First-principles data

Na3YBr6 (P21/c)
functional: DFT (r2SCAN)
enthalpy of formation: -1.9 eV atom⁻¹

CuNaO2 (Cmcm)
functional: r²SCAN+U+rVV10
enthalpy of formation: -1.1 eV atom⁻¹

Ca6O8Sn (Cmmm)
functional: hybrid DFT (HSE06)
enthalpy of formation: -2.7 eV atom⁻¹

CuF32Sr3Y8 (Cm)
functional: r²SCAN0
enthalpy of formation: -4.3 eV atom⁻¹

GeP3W4 (Pm)
functional: SCAN
enthalpy of formation: -0.2 eV atom⁻¹

La3NTe (Pnma)
functional: r²SCAN+rVV10
enthalpy of formation: -1.4 eV atom⁻¹

Bi4GeTe7 (P-3m1)
functional: r²SCAN+rVV10
enthalpy of formation: -0.2 eV atom⁻¹
lab value: formation enthalpy = -231.7 kJ/mol, or -0.2001 eV/atom (powder, 298 K, EMF of concentration cells)

H2SiCO (I212121)
functional: r²SCAN+rVV10
enthalpy of formation: -1.1 eV atom⁻¹